Simulation summary

Q: What does DFT-r2SCAN give for a neutral copper vacancy in cubic MnCu3Te4 (P-43m) (32-atom cell)?
A: The mean density of states in a window of roughly ±0.4 eV centred on EF is 0.649 states/eV per atom, the near-EF spin polarization is 12.16 %, the total magnetic moment per cell is 10.67 Bohr magnetons and the highest spin magnetic moment among all atomic sites is 3.899 Bohr magnetons.

Q: What does DFT-PBEsol give for Mg2ZrO4 (C2/m)?
A: The K0 is 135 GPa.

Q: What does DFT-PBEsol give for monoclinic Nb2IrSi2 (C2/m)?
A: The mean density of states in a window of roughly ±0.4 eV centred on EF is 0.476 states/eV per atom.

Q: What does DFT-HSE06 give for orthorhombic VW3N4(100) (Imm2) (4.2 Å film) (remark: doubtful: it includes the strain energy of another functional's geometry)?
A: The specific surface energy is 2.5 J/m².

Q: What does DFT-HSE06 give for perovskite gadolinium chromite (remark: not the ground state)?
A: The calculated largest gap near EF is 3.987 eV, the calculated energy separation between the highest filled and lowest empty states is 3.987 eV and the highest spin magnetic moment among all atomic sites is 6.933 Bohr magnetons.
When it is measured, the optical gap is 3.21 eV (from a Tauc plot for a direct gap, at an unstated temperature, by diffuse reflectance, on a powder).

Task: estimate the EAM (force field) result for the (110) surface of Ti2Al3 (P4/m) (17.7 Å film).
Answer: specific surface energy 1.5 J/m²

Task: estimate the PBEsol+D3(BJ) result for monoclinic CdGePAs (Cc) (remark: doubtful: it includes the strain energy of another functional's geometry).
Answer: formation enthalpy 0.0 eV atom⁻¹

Q: What does DFT (LDA) give for a mercury substitutional on aluminum (site 2 of 2) in D022 vanadium trialuminide (I4/mmm) (1 in 27) (remark: doubtful: it includes the strain energy of another functional's geometry)?
A: The substitution energy E_sub is 1.0 eV.

Task: estimate the r2SCAN+D3(BJ)-ATM result for orthorhombic MoSSe (Pmmn).
Answer: calculated minimum direct band gap 1.427 eV

Task: estimate the PBEsol+SOC result for FeAl2 (P4/mmm).
Answer: mean density of states in a window of roughly ±0.4 eV centred on EF 0.608 states/eV per atom, highest spin magnetic moment among all atomic sites 0.848 Bohr magnetons and maximum absolute site-resolved orbital moment m_orb 0.025 Bohr magnetons

Task: estimate the sX-LDA result for a (001) surface slab of YIr4Ga6 (about 9 Å thick (on the ordered crystal's own axes)) (remark: doubtful: this k-mesh is coarse for a metal).
Answer: E_vac − EF 4.6 eV

Q: What does DFT-PBEsol give for tetragonal PuOs2Si2 (I4/mmm)?
A: The formation enthalpy is -0.6 eV atom⁻¹.

Q: What does PET-OMAD-S (machine-learned potential) give for monoclinic WSi3C4 (Cm)?
A: The K0 is 212 GPa.

Task: estimate the DFT-PBEsol result for rhombohedral CaBiO3 (R3).
Answer: formation enthalpy -1.9 eV atom⁻¹

Q: What does SevenNet-0 (machine-learned potential) give for Ti4InGa (C2/m) (remark: doubtful: it relaxed to a cell whose proportions differ from the given one's by over 8%)?
A: The average volume per atom is 18 Å³/atom.

Q: What does SCAN0 give for a neutral H interstitial in Zr6CI12 (R-3) (38-atom cell) (remark: doubtful)?
A: The calculated largest gap near EF is 1.371 eV and the calculated energy separation between the highest filled and lowest empty states is 1.371 eV.

Task: estimate the DFT-PBEsol result for trigonal Zr8NO2 (P-3m1).
Answer: stiffness matrix element C33 154.4 GPa, stiffness matrix element C44 54.74 GPa, ν_VRH 0.383, vL (polycrystal) 5.221 km s⁻¹, transverse wave speed cT in a polycrystalline solid 2.274 km s⁻¹ and Debye temperature from elastic constants 291.6 K

Q: What does DFT-HSE06 give for rhombohedral In6Al7 (R-3m)?
A: The mean density of states in a window of roughly ±0.4 eV centred on EF is 0.350 states/eV per atom.

Q: What does HISS give for a neutral Mn interstitial in MnI4 (P-1) (30-atom cell) (remark: doubtful: the k-mesh, or the interpolation on it, may be too coarse)?
A: The calculated energy separation between the highest filled and lowest empty states is 0.119 eV.

Task: estimate the BLYP result for orthorhombic OsGa2(001) (Fddd) (6.5 Å film).
Answer: E_vac − EF 4.1 eV

Q: What does DFT-PBEsol give for a neutral germanium vacancy (site 1 of 3) in triclinic Sn7Ge3Si4 (P1) (42-atom cell)?
A: The max. displacement of host atoms is 1.919 Å.

Q: What does TASK give for a 2D form of orthorhombic HfSnS4 (Pmc21) (2 layers)?
A: The EA is 5.9 eV.

Task: estimate the DFT-r2SCAN result for a neutral La vacancy (next to 1 Ge, 3 Se and 2 Si) in La6SiGe2Se3 (C2/m) (36-atom cell, from the pure elements).
Answer: ΔEf 5.6 eV

Q: What does DFT-r2SCAN give for NbAu (Cmme)?
A: The formation enthalpy is -0.1 eV atom⁻¹.

Task: estimate the DFT-PBEsol result for a lead substitutional on indium (9-fold site) in tetragonal AgIn5 (I4/mcm) (1 in 20).
Answer: mean density of states in a window of roughly ±0.4 eV centred on EF 0.419 states/eV per atom

Q: What does DFT-r2SCAN give for tetragonal WFePt2(110) (P4/mmm) (7.7 Å film)?
A: The specific surface energy is 2.7 J/m².

Q: What does DFT-r2SCAN give for orthorhombic BaAsF (Cmcm)?
A: The average volume per atom is 24 Å³/atom.

Task: estimate the DFT-PBEsol result for trigonal NdAl2Ge2(11-20) (P-3m1) (6.3 Å film).
Answer: E_vac − EF 3.9 eV

Task: estimate the PBEsol+SOC result for an iron substitutional on silicon (site 4 of 4) in triclinic silica (SiO2) (P1) (1 in 8).
Answer: total magnetic moment per cell 3.998 Bohr magnetons, highest spin magnetic moment among all atomic sites 3.035 Bohr magnetons and maximum absolute site-resolved orbital moment m_orb 0.005 Bohr magnetons

Q: What does DFT-HSE06 give for the (100) surface of orthorhombic cobalt monogermanide (CoGe) (Pnma) (10.7 Å film)?
A: The near-EF spin polarization is 31.45 % and the highest spin magnetic moment among all atomic sites is 1.883 Bohr magnetons.

Task: estimate the r2SCAN+SOC result for hexagonal Mg2RuGa(10-10) (P63/mmc) (7.5 Å film).
Answer: mean density of states in a window of roughly ±0.2 eV centred on EF 0.446 states/eV per atom

Q: What does SevenNet-l3i5 (machine-learned potential) give for hexagonal BaCrS3(10-10) (P63/mmc) (17.1 Å film)?
A: The specific surface energy is 0.2 J/m².